We ran r2SCAN meta-GGA on Au substituting for Ge in HfGeO4 (space group I41/a) (1 in 4) (remark: doubtful) and found that its calculated largest spacing between adjacent energy levels near the Fermi level is 2.113 eV. Measurements on undoped SbSI (Pnma) find a band gap of 1.88 eV. When Sb_i^0 in paraelectric SbSI (24-atom host supercell) is calculated with HSE06+D3(BJ), the calculated largest spacing between adjacent energy levels near the Fermi level is 0.857 eV and the calculated occupied-unoccupied gap is 0.000 eV. When orthorhombic YSc6GaN8 (space group Pmm2, orthorhombic) is calculated with HSE06 hybrid DFT, the calculated largest spacing between adjacent energy levels near the Fermi level is 1.199 eV and the calculated occupied-unoccupied gap is 1.199 eV. In experiments on Cd4SiSe6 (Cc), the band gap is 1.74 eV (single crystal, direct, photocurrent quantum yield spectra). When monoclinic Cd4SiSe6 (space group Cc, monoclinic) is calculated with HSE06 hybrid DFT, the calculated largest spacing between adjacent energy levels near the Fermi level is 1.780 eV and the calculated occupied-unoccupied gap is 1.780 eV.